SnCeMg (I4/mmm), +3% biaxial strain in the (100) plane, other dimensions held / HSE06 / theoretical energy gap: 0.0 eV
PdAg2 (P-3m1), on the lattice of PdZn2 / HSE06 / theoretical energy gap: 0.0 eV
PtV5 (Cmmm) / PBEsol / theoretical energy gap: 0.0 eV
Rh2FeTa (P4/mmm), on the lattice of TaRuRh2 / HISS / theoretical energy gap: 0.0 eV
hafnium(IV) oxide (HfO2) (C2/m) / AM05 / theoretical energy gap: 4.4 eV [lab value: HfO2 (phase not stated): band gap 5.68 eV (approximate value)]
orthorhombic ferrous disulfide, at 4 GPa / PBEsol / theoretical energy gap: 0.9 eV
VZnGe (P4/nmm) / r2SCAN / theoretical energy gap: 0.0 eV
r-BN (R3m), -0.75% biaxial strain in the (0001) plane / HSE06 / theoretical energy gap: 5.4 eV [lab value: unstrained BN (3-layer polytype, R3m): optical gap 5.95 eV (8 K, micro-photoluminescence)]
WV (Fd-3m), +1.5% biaxial strain in the (111) plane / r2SCAN+SOC / theoretical energy gap: 0.0 eV
HfLa2SrO6 (R3) / HISS / theoretical energy gap: 6.5 eV
Cs2GeP2 (Ibam), -1.2% biaxial strain in the (100) plane / PBEsol+D3 / theoretical energy gap: 1.0 eV
Al2Y2Se (R-3m), on the lattice of Y2Ga2Se / HSE12 / theoretical energy gap: 0.0 eV
Hg3ZnS2Te2 (Pmm2), +2.4% biaxial strain in the (001) plane, other dimensions held / HSE06 / theoretical energy gap: 0.2 eV
InHfSc2C (P4/mmm) / HSE06 / theoretical energy gap: 0.0 eV
ordered PbMgS1.5Se0.5 (R-3m), on the lattice of Pb2Cd2S3Se / HSE06 / theoretical energy gap: 1.2 eV
NbV5In2 (I4/mmm) / HISS / theoretical energy gap: 0.0 eV
lanthanum orthoantimonate (LaSbO4) (I41/a) / DD-r2SCANH / theoretical energy gap: 5.7 eV
Sr2HfO4 (Pbam) / HSE06 / theoretical energy gap: 5.0 eV
Be4MgS2Se3 (Imm2), on the lattice of CdBe4S2Se3 / PBE0-1/3 / theoretical energy gap: 4.8 eV
ZrSeS4 (P2/m) / DD-RSH-CAM / theoretical energy gap: 1.3 eV
InAl2As2Bi (Pm) / PBEsol+D3 / theoretical energy gap: 0.0 eV
zinc monoselenide (ZnSe) (Fm-3m), +3% biaxial strain in the (001) plane / mBEEF / theoretical energy gap: 0.0 eV [lab value: unstrained ZnSe (F-43m): band gap 2.8 eV (bulk)]
Lu2Si2S7 (C2/m) / HSE06 / theoretical energy gap: 2.6 eV
Ir2FeTa (I-4m2) / r2SCAN (remark: not the ground state) / theoretical energy gap: 0.0 eV